First-principles data

Task: estimate the r2SCAN+D3(BJ) result for In3AlGa2P6 in P31m.
Answer: hole effective mass (harmonic mean over directions) 0.291 mₑ

Task: estimate the WC result for L12 Pt3Cd (remark: doubtful).
Answer: mean Fermi speed 3.896 10⁵ m/s

Task: estimate the DFT (r2SCAN) result for Sc2In2Al3N7 in R3m (biaxial ε∥ = -3%, (0001) plane).
Answer: atomic volume 9.9 Å³ per atom

Q: What does DFT-PBEsol give for Nb2CN in R-3m (+2% biaxial strain in the (10-10) plane, other dimensions held)?
A: The density of states within about 0.2 eV of the Fermi energy is 0.316 states/eV per atom, the mean Fermi speed is 7.052 10⁵ m/s, the E(ε) − E(0) is 18.46 meV atom⁻¹ and the average in-plane stress (σxx + σyy)/2 (tensile > 0) is 13.37 GPa.

Q: What does MACE-MPA-0 (machine-learned potential) give for Al2B3N2P3 in Cm?
A: The shear modulus (VRH average) is 34.51 GPa and the E_VRH is 91.49 GPa.

Q: What does DFT-PBE give for an atomically thin sheet of Ge2BiSb3Te8 (biaxially strained in plane by +1.5%) (remark: doubtful)?
A: The E_vac − E_CBM is 4.50 eV.

Task: estimate the PET-MAD-S 1.6 (machine-learned potential) result for Ni6SbTe2 in I4mm (+1% biaxial strain in the (110) plane).
Answer: E(ε) − E(0) 1.470 meV atom⁻¹ and average in-plane stress (σxx + σyy)/2 (tensile > 0) 1.494 GPa

Q: What does DFT-PBEsol give for BaMnO3 in P6_3mc (biaxial ε∥ = +1.5%, (0001) plane)?
A: The lattice strain perpendicular to the (0001) planes is 0.005 %.

Q: What does PET-OMAD-S (machine-learned potential) give for Au5Ag2 in R-3m?
A: The E_form is -0.02 eV/atom.

Q: What does EAM (force field) give for CuAl2 in I4/mmm (biaxial ε∥ = +1.2%, (001) plane)?
A: The atomic volume is 13.5 Å³ per atom.
Measurements on unstrained CuAl2 (I4/mcm) find a volume of 14.96 Å³/atom (diffraction).

Q: What does GLLB-SC give for an atomically thin sheet of Sb2Se2Te (biaxially strained in plane by -1.6%)?
A: The calculated minimum direct band gap is 1.508 eV.

Q: What does DFT-PBEsol give for Sr2AlTaO6 in P4/mmm?
A: The bulk modulus B is 181 GPa.

Q: What does DFT (r2SCAN) give for InAl3B2N6 in P3m1?
A: The calculated bandgap energy is 1.31 eV.

Q: What does MACE-MPA-0 (machine-learned potential) give for K3ScCl6 in Fm-3m?
A: The E_form is -2.13 eV/atom.

Q: What does mBJ give for YAlN2 in Ima2?
A: The electron effective mass is 0.35 mₑ.

Q: What does DFT-PBEsol give for Fe3AlH in Pm-3m (-2.4% uniaxial strain along [110], other dimensions held)?
A: The density of states within about 0.2 eV of the Fermi energy is 0.720 states/eV per atom, the spin polarization near EF is -80.44 %, the highest spin magnetic moment among all atomic sites is 1.851 μ_B, the E(ε) − E(0) is 6.070 meV atom⁻¹ and the applied uniaxial stress (σ > 0 for tension) is -8.595 GPa.